First-principles data

At the GGA-PBEsol level, the (010) surface of HfSiO4 (Cmmm) (13.0 Å film) shows a mean distance to the nearest neighbour of 1.847 Å, a distance between the film's outermost nuclei of 12.34 Å and a shortest distance between two atoms of 1.741 Å.
At the r2SCAN+rVV10 level, a sheet of 2H-WSSe (2-layer) shows an electron effective mass of 0.33 m_e.
According to GGA-PBE, Sb substituting for Se (next to 2 Pt and 1 Sn) in SnPtS2Se2 (Pm) (1 in 8) (remark: doubtful: it includes the strain energy of another functional's geometry) has a substitution energy of 0.88 eV.
According to GGA-PBEsol, CuPt-ordered GaAlAs2 (R3m) has a lattice constant a of 4.023 Å and a lattice constant c of 19.70 Å.
At the revTPSS level, a Si_i⁰ center in trigonal Si3GeSn2 (P3m1, trigonal) (supercell of 24 atoms) shows a density of states within about 0.4 eV of the Fermi level of 0.187 states/eV per atom.
According to rev-vdW-DF2, a Bi_Te center in trigonal HfZrSe3Te (P3m1, trigonal) (1 in every 4 substituted) has a density of states within about 0.4 eV of the Fermi level of 0.282 states/eV per atom.
At the GGA-PBEsol level, the (110) facet of monoclinic GeBiTe2 (P2/m, monoclinic) (6.2-Å-thick slab) shows a mean distance to the nearest neighbour of 2.780 Å, a distance between the film's outermost nuclei of 3.860 Å and a shortest distance between two atoms of 2.732 Å.
As measured, GeS (Pnma) has a band gap of 1.6 eV (nanostructure, 60 layers, absorption edge). According to TPSS, a sheet of orthorhombic GeS (Pnma) (4 layers) has a calculated band gap of 1.39 eV.
According to GGA-PBE, TiAlO3 (R3c) has a formation energy of -2.81 eV/atom.
At the GGA-PBEsol level, the (10-10) facet of rhombohedral cobalt monoaluminide (CoAl) (R-3m, rhombohedral) (6.2-Å-thick slab) shows a work function of 4.35 eV.
According to SevenNet-0 (machine-learned potential), monoclinic HgZn3S4 (Cm, monoclinic) has a formation energy of -0.61 eV/atom.
At the r²SCAN level, Zr2Ir (I4/mcm) shows a density of states within about 0.4 eV of the Fermi level of 0.979 states/eV per atom.
At the GGA-PBE level, trigonal NbTaC (P3m1, trigonal) shows a density of states within about 0.2 eV of the Fermi level of 0.285 states/eV per atom and a mean Fermi velocity of 3.261 10⁵ m/s.
According to PBE+D3(BJ), hexagonal TaMoS4 (P-6m2, hexagonal) has a formation energy of -1.08 eV/atom.
At the LDA level, a neutral N vacancy (next to 3 Ti and 3 Zr) in ZrTi2N3 (P-3m1) (24-atom cell, from the pure elements) (remark: doubtful: it includes the strain energy of another functional's geometry) shows a formation energy of 3.81 eV.
At the GGA-PBEsol level, CuPt-ordered Ga2AsSb (R3m) (remark: doubtful) shows a density of states within about 0.2 eV of the Fermi level of 0.027 states/eV per atom.
At the LDA level, the (110) surface of Fe2PtPd (Pmmm) (6.5 Å film) (remark: doubtful: it includes the strain energy of another functional's geometry) shows a surface energy of 2.23 J/m2.
At the PBE+D3(BJ) level, a sheet of InGaSSe (P3m1) (1 layer) shows a formation energy of -0.50 eV/atom.
At the LDA level, orthorhombic Cs2Pb2Br3Cl3 (Fmmm, orthorhombic) (remark: doubtful: it includes the strain energy of another functional's geometry) shows an energy of mixing from CsPbBr3 and CsPbCl3 in the Pm-3m structure of 1.881 meV/atom.
According to LDA, B20 NiSi (P213) has a density of states within about 0.2 eV of the Fermi level of 0.341 states/eV per atom.
According to PET-OMat-S (machine-learned potential), In5GaP5Sb (P3m1) has a bulk modulus of 54 GPa.
According to GGA-PBE, a neutral Mg-on-Zn antisite in MgZnO2 (P3m1) (36-atom cell, from the pure elements) (remark: doubtful: it includes the strain energy of another functional's geometry) has a formation energy of -2.40 eV.
According to r²SCAN, a (100) film of AgCu2Sn (ca. 9 Å thick, in the ordered crystal's own setting, outermost Sn sites occupied by In) has a density of states within about 0.2 eV of the Fermi level of 0.379 states/eV per atom.
At the PET-OMAD-S+D3(BJ) (machine-learned potential) level, a sheet of trigonal ZrSSe (P3m1, trigonal) (5-layer) shows a cleavage energy of 0.76 J/m2.